{"formula": "rhombohedral Ba₂CaV₂O₈ (barium calcium vanadium oxide)", "sg": "#166", "xc": "AK13", "average electron effective mass [m₀]": 3.02}
{"formula": "orthorhombic ScGaAl₃As₅ (scandium gallium aluminum arsenide)", "sg": "#44", "xc": "r²SCAN", "formation energy [eV/atom]": -0.66}
{"formula": "orthorhombic Cd₃S₂Se", "sg": "#71", "case": "at 0.5 GPa", "xc": "HSE", "theoretical band gap [eV]": 0.70}
{"formula": "trigonal Ta₆CN₅", "sg": "#162", "xc": "LDA", "density of electronic states g(E) within roughly 0.4 eV on either side of the Fermi level [states/eV per atom]": 0.254}
{"formula": "monoclinic HfWSe₄ (hafnium tungsten selenide)", "sg": "#12", "xc": "r²SCAN+rVV10", "remark": "without LO-TO splitting", "highest optical phonon frequency at Γ [1/cm]": 250}
{"formula": "monoclinic Na₂CdGeTe₂Se₂", "sg": "#5", "xc": "r²SCAN", "mean Na-site bond distance (CN = 4) [Å]": 3.093}
{"formula": "orthorhombic intermetallic NiSn₄", "sg": "#69", "xc": "r²SCAN", "a [Å]": 6.209, "lattice parameter b [Å]": 6.215, "length of lattice vector c [Å]": 12.27, "ρ [g cm⁻³]": 7.488, "mean nearest-neighbour (NN) spacing [Å]": 2.700, "mean bond length at the Sn site for 8-fold coordination [Å]": 2.994}
{"formula": "trigonal InB₂P₂Sb", "sg": "#156", "xc": "HSE", "elastic constant C44 [GPa]": 60.48, "Voigt-Reuss-Hill Poisson ratio ν_VRH": 0.221, "Vickers hardness predicted by an empirical model [GPa]": 10.15, "longitudinal sound speed in the polycrystalline material [km/s]": 6.189, "S-wave velocity of the polycrystalline material [km/s]": 3.705, "ΘD (elastic) [K]": 464.9}
{"formula": "In2Al2AsP3", "sg": "P-4m2", "xc": "PET-OMAD-S (machine-learned potential)", "bulk elastic modulus [GPa]": 70}
{"formula": "CuSnBi", "sg": "F-43m", "xc": "r²SCAN", "lowest Γ-point phonon frequency excluding acoustic modes (imaginary reported as negative) [1/cm]": 72.95}
{"formula": "tetragonal intermetallic TaPd₂", "sg": "#139", "xc": "GGA-PBEsol", "V/N [Å³ per atom]": 15.5, "expt.": "TaPd2 (Immm): volume 15.36 Å³/atom (diffraction)"}
{"formula": "tetragonal CsTaN₂ (cesium tantalum nitride)", "sg": "#122", "xc": "r²SCAN", "ρ [g cm⁻³]": 6.628, "mean nearest-neighbour (NN) spacing [Å]": 2.298, "a [Å]": 6.222, "length of lattice vector c [Å]": 8.849, "mean Cs-site bond distance (CN = 4) [Å]": 3.392}
{"formula": "4H-zinc sulfide", "sg": "#186", "case": "+1.6% uniaxial strain along [0001], other dimensions held", "xc": "HSE", "theoretical band gap [eV]": 3.32, "expt.": "unstrained ZnS (4H, P63mc): band gap 3.85 eV"}
{"formula": "rhombohedral GeAs₂Te₄", "sg": "#166", "case": "+2.4% biaxial strain in the (0001) plane", "xc": "LDA (VWN)", "remark": "doubtful: the gap is so narrow that the bands may be crossed or inverted", "theoretical smallest direct gap [eV]": 0.155}
{"formula": "CsCl-type RhIn", "sg": "Pm-3m", "case": "-2% biaxial strain in the (001) plane", "xc": "GGA-PBEsol", "V/N [Å³ per atom]": 16.2, "expt.": "unstrained RhIn (Pm-3m): volume 16.32 Å³/atom (diffraction)"}
{"formula": "trigonal Pb₂SnSe₂Te", "sg": "#164", "case": "+4.5% biaxial strain in the (10-10) plane", "xc": "GGA-PBEsol", "remark": "without LO-TO splitting", "highest optical phonon frequency at Γ [1/cm]": 133}
{"formula": "anti-ThCr2Si2-type La₂BiO₂", "case": "+0.8% biaxial strain in the (001) plane", "xc": "r²SCAN", "lowest Γ-point phonon frequency excluding acoustic modes (imaginary reported as negative) [1/cm]": 57.67}
{"formula": "AlSn3Cu2", "sg": "Fmm2", "xc": "LDA", "V/N [Å³ per atom]": 18.4}
{"formula": "β-PtO2", "sg": "Pnnm", "case": "-1.5% uniaxial strain along [001]", "xc": "AM05", "theoretical smallest direct gap [eV]": 0.834}
{"formula": "chalcopyrite magnesium silicon arsenide", "case": "+0.8% biaxial strain in the (100) plane", "xc": "GGA-PBEsol", "strain energy Es [meV/atom]": 0.778, "average in-plane normal stress (+ tensile, − compressive) [GPa]": 0.684}
{"formula": "monoclinic copper(I) iodide (CuI)", "sg": "#12", "xc": "PET-OMAD-S+D3(BJ) (machine-learned potential)", "lowest Γ-point phonon frequency excluding acoustic modes (imaginary reported as negative) [1/cm]": -63.01}
{"formula": "trigonal Be₂CdZnSe₄ (beryllium cadmium zinc selenide)", "sg": "#156", "xc": "r²SCAN", "average electron effective mass [m₀]": 0.19}
{"formula": "K6Zn3O", "sg": "C2/m", "case": "on the lattice of K6Hg3O", "xc": "r²SCAN", "density of electronic states g(E) within roughly 0.2 eV on either side of the Fermi level [states/eV per atom]": 0.426}
{"formula": "NbAs2", "sg": "C2/m", "case": "+1% biaxial strain in the (001) plane", "xc": "optPBE-vdW", "lowest Γ-point phonon frequency excluding acoustic modes (imaginary reported as negative) [1/cm]": 124.5}